Simulation summary

At the N12-SX level, SrHOI (P63mc) shows a theoretical band gap of 4.71 eV. According to r²SCAN+D3(BJ)-ATM, monoclinic BaCuBSe3 (C2/m) (under 6 GPa) has a theoretical band gap of 0.69 eV. According to HSE06, GaAs (I4mm) has a theoretical band gap of 0.00 eV. As measured, GaAs (phase not stated) has a band gap of 1.43 eV (near room temperature). According to HSEsol, tetragonal TaFePtPd (I-4m2) (-2% (001) biaxial strain) has a theoretical band gap of 0.00 eV. According to PBEsol, rhombohedral InGa6N5As2 (R3m) has a theoretical band gap of 0.00 eV. At the GW (G₀W₀@r²SCAN) level, tetragonal BaScSiF (P4/nmm) (-1.5% (100) biaxial strain) shows a theoretical band gap of 1.70 eV. At the HSE06 level, scheelite strontium tungstate shows a theoretical band gap of 6.18 eV. At the PBEsol+SOC level, tetragonal Fr2RbH3 (I4/mmm) (-3% (100) biaxial strain) shows a theoretical band gap of 1.84 eV. At the HSEsol level, Ga2AlN2P (P3m1) (+2% biaxial strain in the (11-20) plane) shows a theoretical band gap of 0.00 eV. At the HISS+SOC level, tetragonal Li2TlPO4 (I-42m) shows a theoretical band gap of 4.75 eV. At the TASK level, BP (Fm-3m) shows a theoretical band gap of 0.00 eV. When BP (F-43m) is measured, the band gap is 2.0 eV (298 K). At the optB88-vdW level, RuPdP (F-43m) shows a theoretical band gap of 0.00 eV. At the HSE06 level, trigonal Pb2Sn2CdTe5 (P3m1) shows a theoretical band gap of 1.11 eV. According to HSE12+SOC, Sr2LaAl9 (R-3m) has a theoretical band gap of 0.00 eV. At the r²SCAN+rVV10 level, monoclinic MnIr3 (P2/m) shows a theoretical band gap of 0.00 eV. According to evGW0@r²SCAN, CsRbHOCl (P1) (-0.75% biaxial strain in the (001) plane) has a theoretical band gap of 6.02 eV. At the rSCAN level, cubic TiOs2Sn (Fm-3m) (remark: doubtful: the gap is so narrow that the bands may be crossed or inverted) shows a theoretical band gap of 0.09 eV. According to PBEsol, tetragonal Ti3MnFe2 (P4/mmm) (under 8 GPa) has a theoretical band gap of 0.00 eV. According to r²SCANh+SOC, NbAs2 (C2/m) (+1.5% biaxial strain in the (001) plane) (remark: doubtful) has a theoretical band gap of 0.15 eV. As measured, unstrained NbAs2 (C2/m) has a band gap of 0 eV (a metal, no gap). At the M06-HF level, monoclinic LaYMo2N6 (Pm) (uniaxial [001] strain of +1.2%) shows a theoretical band gap of 7.84 eV. According to PBEsol, orthorhombic Na3Ba2CaP2As (Amm2) (fixed Na3Ba2CaP2Sb cell) has a theoretical band gap of 1.14 eV. At the PBEsol0 level, triclinic CuAgAl2S2Se2 (P1) shows a theoretical band gap of 3.17 eV. According to r²SCAN, orthorhombic NbMoSi4C6 (Pmm2) has a theoretical band gap of 0.00 eV. At the HSE06+D3 level, monoclinic Te2AsPCl2 (Pm) shows a theoretical band gap of 1.48 eV. According to BLYP, tetragonal MgIrGa (I4mm) has a theoretical band gap of 0.00 eV. According to rVV10, hexagonal ZrS2 (zirconium disulfide) (P63mc) (fixed SnS2 cell) has a theoretical band gap of 0.93 eV. When unstrained ZrS2 (C6, P-3m1) is measured, the band gap is 1.68 eV (indirect). At the HSE06 level, monoclinic Cd4Zn2Se5Te (Cm) shows a theoretical band gap of 1.54 eV. According to r²SCAN, monoclinic HgSb2Se2Cl2 (C2/m) has a theoretical band gap of 1.13 eV. According to PBEsol0+SOC, BaAsH (P21/m) has a theoretical band gap of 1.53 eV. According to r²SCAN+SOC, hexagonal CaCu3B (P-6m2) has a theoretical band gap of 0.00 eV. According to GW (G₀W₀@HSE06), cubic ScAuGe (F-43m) (+1.6% [111] uniaxial strain, lateral dimensions fixed) has a theoretical band gap of 0.40 eV. At the HISS level, CrC2 (P6/mmm) (on the lattice of CrB2) shows a theoretical band gap of 0.00 eV.